Compound; Symmetry; System; Theory; Result; lab value
orthorhombic Er₄Pt₃Ga; Pmm2; -; DFT (r2SCAN); volume 22 Å³/atom; -
Lu2O2(SO4); C2/c; (310) surface; DFT (r2SCAN); ionization energy 7.1 eV; -
rhombohedral W₂ReC₃; R32; -; DFT (r2SCAN); volume 10 Å³/atom; -
tetragonal LuCuAl₄; I4/mmm; -; DFT (r2SCAN); energy of formation -0.4 eV/atom; -
triclinic Pd₂GeP₂Se; P1̄; -; hybrid DFT (HSE06); calculated least direct gap 0.63 eV; -
thortveitite-type indium digermanate; -; -; a calculation of effective masses (r2SCAN on HSE06's structure, without spin-orbit coupling); "distance from the electrons' edge to the other spin's 0.00 eV; electrons' distance to the next band at their edge 4.61 eV; holes' least distance to the next band, among the states near their edge 0.02 eV; hole mass in the lightest direction 1.51 mₑ; hole mass in the heaviest direction 7.81 mₑ; distance from the holes' edge to the other spin's 0.00 eV"; -
CoTe3; Pnnm; -; r2SCAN+rVV10; "shear modulus 41 GPa; Young's modulus 102 GPa"; -
rhombohedral ScGeSe₃; R3̄; -; DFT (r2SCAN); "shear modulus 15 GPa; Young's modulus 37 GPa"; -
monoclinic ordered SiTe₀.₅S₀.₅; Cc; -; r2SCAN+rVV10; energy of formation -0.2 eV/atom; -
rhombohedral SnSb₂Te; R3m; -; hybrid DFT (HSE06); calculated band gap 0.0 eV; -
Li2O2; Pnnm; element: Li; harmonic phonons in HSE06 (as a correction to r2SCAN's); "lowest optical phonon at Γ (negative if imaginary) by HSE06 114 cm⁻¹; highest phonon at Γ without the LO shift by HSE06 945 cm⁻¹; lowest phonon among the waves that double the cell (negative if imaginary) by HSE06 79 cm⁻¹; most imaginary phonon (negative, or 0 if there is none) by HSE06 0 cm⁻¹; top of the phonon spectrum by HSE06 947 cm⁻¹; mean phonon frequency by HSE06 408 cm⁻¹"; Li2O2 (P63/mmc): highest zone-centre phonon = 790 cm⁻¹ (powder, Raman)
hexagonal MnPd₇; P6̄m2; -; DFT (r2SCAN); "largest atomic moment 4.25 μB; magnetisation 0.63 T; size of the spin polarisation at Fermi level 70 %; lead of parallel spins over the best other order 42.3 meV per magnetic atom"; -
rhombohedral Li₂BaY₂Sc₂Te₆; R3̄m; -; hybrid DFT (HSE06); energy of formation -1.4 eV/atom; -
tetragonal Li₂BaGa₂O₂N₂; P4₂/m; -; DFT (r2SCAN); "shear modulus 67 GPa; Young's modulus 167 GPa"; -
cubic LiCu₂Sn; Fm3̄m; (221) facet; DFT (r2SCAN); work function 3.8 eV; -
monoclinic K₂CoPt₂S₄; C2/m; -; hybrid DFT (HSE06); calculated least direct gap 2.13 eV; -